When rhombohedral AgF2H [R-3m] is calculated with PET-MAD-S 1.6 (machine-learned potential), the lowest Γ-point phonon frequency excluding acoustic modes (imaginary reported as negative) is 114.2 cm-1.
We ran DFT (PBEsol) on BiMnO3 [R3m] and found that its magnetic moment per atom is 0.80 Bohr magnetons per atom. Experimentally, BiMnO3 (phase not stated) has a saturation moment per atom of 0.72 μB (bulk, low temperature, per perovskite unit cell).
When orthorhombic Ni2Cu3 [Immm] is calculated with r2SCAN meta-GGA, the magnetic moment per atom is 0.20 Bohr magnetons per atom.
We ran DFT (PBEsol) on tetragonal CuHg2GaTe4 [I-4] (remark: without LO-TO splitting) and found that its ω_max(Γ) is 203 cm-1.
We ran optB88-vdW on tetragonal LaIrGa5 [P4/mmm] and found that its DOS within ~0.2 eV of E_F is 0.318 states/eV per atom.
We ran PET-OMat-S+D3(BJ) (machine-learned potential) on rhombohedral As2S2Se [R-3m] and found that its K_0 is 32 GPa.
When orthorhombic Pt4NiGa [Cmmm] (FM spin arrangement) is calculated with DFT (PBEsol), the DOS within ~0.4 eV of E_F is 0.853 states/eV per atom, the spin polarization P close to the Fermi level is -10.41 % and the maximum local spin moment is 0.388 μ_B.
We ran r2SCAN meta-GGA on triclinic Cu2ZnGeS3Te [P1] (external pressure of 4 GPa) and found that its average volume per atom is 19.5 Å³/atom.
We ran r2SCAN meta-GGA on InBi3STe5 [Cm] and found that its hole effective mass (harmonic mean over directions) is 0.700 m_e.
When trigonal Nb2CN [P-3m1] is calculated with DFT (PBEsol), the average volume per atom is 10.7 Å³/atom.
When tetragonal UAsS [P4/nmm] is calculated with DFT (PBEsol), the K_0 is 111 GPa. As measured, it has a bulk modulus of 105 GPa (high-pressure energy-dispersive X-ray diffraction).
When triclinic C6H4ClN3 [P-1] is calculated with r²SCAN+D3(BJ), the lattice parameter along the a axis is 6.329 Å, the unit-cell parameter b is 7.025 Å, the lattice parameter c is 7.921 Å, the volumetric mass density is 1.750 g cm⁻³, the mean NN distance is 1.219 Å and the minimum first-shell coordination distance d_min of N is 1.315 Å. In experiments on it, a = 6.376, b = 7.08, c = 7.992 Å (single crystal, 100 K, single-crystal diffraction, on the paper's own axes).